Calculated properties

Formula  Space group  measured  Functional  Volume [Å³/atom]
Y3Fe7Cu2  R-3m, no. 166  -  r²SCAN  15.8
HfNb2B6  P6/mmm, no. 191  -  r²SCAN  9.4
YFeB2  Pnma, no. 62  -  r²SCAN  11.8
Nb3ZnC2  P63/mmc  -  r²SCAN  13.5
Rb3Th2PuSe6  C2/m, no. 12  -  r2SCAN+rVV10  31.8
Ba2MgIn3  Cm, no. 8  -  r²SCAN  33.1
Fr2MnTiS4  Fddd  -  r2SCAN+rVV10  32.0
nickel ultraphosphate (NiP4O11)  P-1, no. 2  volume = 12.17 Å³/atom (diffraction)  r2SCAN+U  12.2
LaBi2  Cmcm, no. 63  -  r2SCAN+rVV10  31.9
SrHfTiIr2  I-4m2  -  r²SCAN  21.5
ZrTa2N4  Cmcm, no. 63  -  r²SCAN  11.2
K2CuCrS4  Fddd, no. 70  -  r2SCAN+rVV10  23.6
CrRuRh6  P4/mmm  -  r²SCAN  13.6
TbRh3C  Pm-3m, no. 221  -  r²SCAN  14.3
FrCeCl5  Immm  -  r2SCAN+U  35.1
Na3ScF7  Cm, no. 8  -  r²SCAN  12.8